Simulation summary

With PBE, we obtain for rock-salt NTi (Fm-3m) (remark: without LO-TO splitting) a highest zone-center phonon of 507 cm-1.
Calculations on orthorhombic O5Ta2 (Cmmm) ((001) plane strained biaxially by +0.8%) with HSE06@PBE yield a theoretical smallest direct gap of 4.593 eV. Experiment gives unstrained O5Ta2 (Amm2) a band gap of 4.0 eV (powder, diffuse reflectance).
Calculations on rhombohedral ordered In0.8Ga0.2As (R3m) with WC (remark: doubtful: it includes the strain energy of another functional's geometry) yield a formation energy of -0.2 eV/atom.
With r²SCAN, we obtain for rutile O2Ti (P42/mnm) ((100) plane strained biaxially by +3%) (remark: without LO-TO splitting) a highest zone-center phonon of 785 cm-1. In experiments on unstrained O2Ti (rutile, P42/mnm), the highest zone-centre phonon is 826 cm⁻¹ (Raman-active B2g mode).
With PBE+D3, we obtain for B4N3As (Imm2) a density of states within about 0.2 eV of the Fermi level of 0.050 states/eV per atom.
With rev-vdW-DF2, we obtain for tetragonal ClHg (I4/mmm) ((100) plane strained biaxially by -2%) (remark: doubtful) a hole mass (harmonic mean over directions) of 1.037 m_e.
With PET-OMat-S (machine-learned potential), we obtain for γ-N3Nb4 a volume of 12 Å³/atom.
Calculations on tetragonal Hf3O8Sn (P-4m2) with LDA yield a volume of 11 Å³/atom.
With r2SCAN+D3(BJ), we obtain for KLiSe (P4/nmm) (-0.8% uniaxial strain along [100]) a static dielectric constant of 7.
Calculations on MnNi3O4 (P2/m) with r²SCAN yield a magnetic moment of 0.0 μB/atom.
With PET-OMAD-S (machine-learned potential), we obtain for wurtzite InN (P63mc) an elastic constant C44 of 42.76 GPa, a Poisson's ratio (Hill average) of 0.333, a Vickers hardness (empirical estimate) of 7.323 GPa, a longitudinal speed of sound in a polycrystal of 5.305 km/s, a transverse speed of sound in a polycrystal of 2.654 km/s and an elastic Debye temperature of 355.2 K. When it is measured, the Vickers hardness is 11.2 GPa and the Debye temperature is 674 K (300 K). When InN (P63mc) is measured, the C44 is 55 GPa (film, grazing-incidence inelastic x-ray scattering).
Calculations on monoclinic ordered Cd0.25Mg0.75O (Pm) with PBEsol yield a lattice constant a of 5.293 Å, a lattice constant b of 3.333 Å, a lattice constant c of 5.852 Å, a density of 4.011 g/cm³, a mean distance to the nearest neighbour of 1.993 Å and a β of the conventional cell of 90.36 °.
With PBE+D3(BJ), we obtain for rhombohedral Br2Ni (R-3m) ((0001) plane strained biaxially by +2.4%) a largest spin moment on one atom of 1.375 μB, an energy relative to the unstrained cell of 7.922 meV/atom and a mean in-plane stress, positive in tension of 2.293 GPa. As measured, unstrained Br2Ni (R-3m) has an ordered moment of 2 μB (for Ni).
With PBE, we obtain for rhombohedral AlInO3 (R32) a lattice constant a of 5.238 Å, a lattice constant c of 13.76 Å, a density of 5.784 g/cm³ and a mean distance to the nearest neighbour of 1.991 Å.
Calculations on trigonal CdMgO3Zn (P3m1) ((0001) plane strained biaxially by -3%) with PBEsol yield a strain normal to the (0001) plane of 2.277 %.
Calculations on a 2D sheet of MoTe2 with r²SCAN yield an electron affinity of 3.9 eV.